Calculated properties

- WReS4 [P-6m2]: rev-vdW-DF2 magnetic moment 0.06 μB per atom
- TiCoIrAl [Pmmm]: MACE-MPA-0 (machine-learned potential) atomic volume 13.5 Å3/atom
- Sr10As5ClBr4 [R-3m], on the lattice of Ba10As5ClBr4: DFT (PBEsol) mean NN distance 3.249 Å, average Sr-site bond length (6 nearest neighbors) 3.351 Å
- PbSiCSn [Pmm2]: DFT (PBE) calculated density 6.449 g/cm³, mean NN distance 2.219 Å, unit-cell parameter a 3.130 Å, length of lattice vector b 3.459 Å, cell length c 8.703 Å, average Pb-site bond length (2 nearest neighbors) 2.910 Å
- wurtzite aluminum antimonide [P63mc], -1.5% uniaxial strain along [0001]: r2SCAN meta-GGA atomic volume 29.3 Å3/atom; vs measured: unstrained AlSb (F-43m): volume 28.86 Å³/atom (diffraction)
- orthorhombic tridymite (SiO2) [C2221], +2% uniaxial strain along [010]: PET-OMat-S (machine-learned potential) energy difference ΔE with respect to the unstrained lattice 1.286 meV atom⁻¹, uniaxial normal stress (compression negative) 1.284 GPa
- SrZrN2 [R-3m]: PET-OMat-S (machine-learned potential) atomic volume 14.7 Å3/atom
- Cd3Zn4O7 [Imm2]: r2SCAN meta-GGA E_form -1.43 eV atom⁻¹
- CdZrCSe [P3m1], on the lattice of MgZrCSe: DFT (PBE) theoretical Eg^dir 1.040 eV
- ordered Sn0.5Ge0.25Si0.25 [P3m1]: PET-OMat-S (machine-learned potential) atomic volume 29.0 Å3/atom
- CsCl-type PdMg: DFT (PBE) density of electronic states g(E) within roughly 0.2 eV on either side of the Fermi level 0.429 states/eV per atom
- CoNiAl2 [P4/mmm]: MS2 (remark: doubtful: it includes the strain energy of another functional's geometry) E_form -0.67 eV atom⁻¹
- ceria (CeO2) [Fm-3m], +2% uniaxial strain along [110], other dimensions held: PET-OMat-S (machine-learned potential) energy difference ΔE with respect to the unstrained lattice 4.220 meV atom⁻¹, uniaxial normal stress (compression negative) 4.829 GPa
- Mo2CSi [R-3m]: DFT (PBEsol) E_form -0.16 eV atom⁻¹
- CdSnO2 [P4mm]: rVV10 unit-cell parameter a 4.030 Å, cell length c 4.417 Å, calculated density 6.091 g/cm³, mean NN distance 2.245 Å
- iron diboride (FeB2) [Pnma]: r2SCAN meta-GGA unit-cell parameter a 4.792 Å, length of lattice vector b 4.782 Å, cell length c 3.715 Å, calculated density 6.043 g/cm³, mean NN distance 1.828 Å, minimum first-shell distance around B 1.733 Å
- YScInN3 [P3m1]: DFT (PBE) conduction-band effective mass 0.49 m_0
- Fe3Ni4 [C2/m], -2% biaxial strain in the (100) plane: DFT (PBE) density of electronic states g(E) within roughly 0.2 eV on either side of the Fermi level 0.959 states/eV per atom, spin polarization near the Fermi level -64.47 %, maximum local spin moment 2.633 μB, energy difference ΔE with respect to the unstrained lattice 8.514 meV atom⁻¹, average in-plane stress (σxx + σyy)/2 (tensile > 0) -6.373 GPa
- PbCd2SSe2 [P-3m1], +1.2% biaxial strain in the (0001) plane: DFT (PBE) theoretical band gap 0.26 eV
- Nb2TiN3 [P2/m]: PET-OMat-S (machine-learned potential) (remark: without LO-TO splitting) highest optical phonon frequency at Γ 547 cm^-1
- CoAgCu2 [Pmm2], +1.6% uniaxial strain along [001], other dimensions held: AM05 density of electronic states g(E) within roughly 0.2 eV on either side of the Fermi level 0.895 states/eV per atom, average vF 2.908 10⁵ m/s, spin polarization near the Fermi level -62.48 %, maximum local spin moment 1.540 μB, energy difference ΔE with respect to the unstrained lattice 1.908 meV atom⁻¹, uniaxial normal stress (compression negative) 3.176 GPa
- Ti4ZnGaC2 [P-6m2]: DFT (PBE) E_form -0.69 eV atom⁻¹
- Ga6AlSb7 [R3m]: PET-OMat-S (machine-learned potential) (remark: without LO-TO splitting) highest optical phonon frequency at Γ 313 cm^-1
- AlAg [C2/m], -0.5% biaxial strain in the (100) plane: optB88-vdW density of electronic states g(E) within roughly 0.2 eV on either side of the Fermi level 0.366 states/eV per atom, average vF 9.560 10⁵ m/s